{"formula": "B20 FeGe", "xc": "r²SCAN0", "cell volume per atom [Å³/atom]": 14, "measured": "volume 12.89 Å³/atom (diffraction)"}